Calculated properties

Crystal	Space group	Method	Remark	Volume [Å³/atom]	observed
hcp Al	P63/mmc	DFT-PBE	-	16.6	Al (Fm-3m): volume = 16.60 Å³/atom (diffraction)
corundum-type gallium(III) oxide	-	PET-OMat-S (machine-learned potential)	-	10.1	Ga2O3 (C2/m): volume = 10.44 Å³/atom (273 K, diffraction)
Sc₅AlN₆	P31m, #157	DFT (LDA)	-	12.3	-
Li₃Ag₂F₅	Immm, #71	SevenNet-0 (machine-learned potential)	doubtful: it relaxed to a cell whose proportions differ from the given one's by over 8%	12.0	-
TiNbRu4Al2	R-3m	DFT-PBEsol	-	14.0	-
tetragonal BaTiO3	P4mm	MACE-MPA-0 (machine-learned potential)	-	13.4	volume = 12.81 Å³/atom (298 K, diffraction)
ordered InScSe₁.₅Te₁.₅	Imm2, #44	PET-OMat-S (machine-learned potential)	-	29.6	-
aluminum nitride	Fm-3m, #225	SevenNet-0 (machine-learned potential)	-	8.4	AlN (P63mc): volume = 10.43 Å³/atom (diffraction)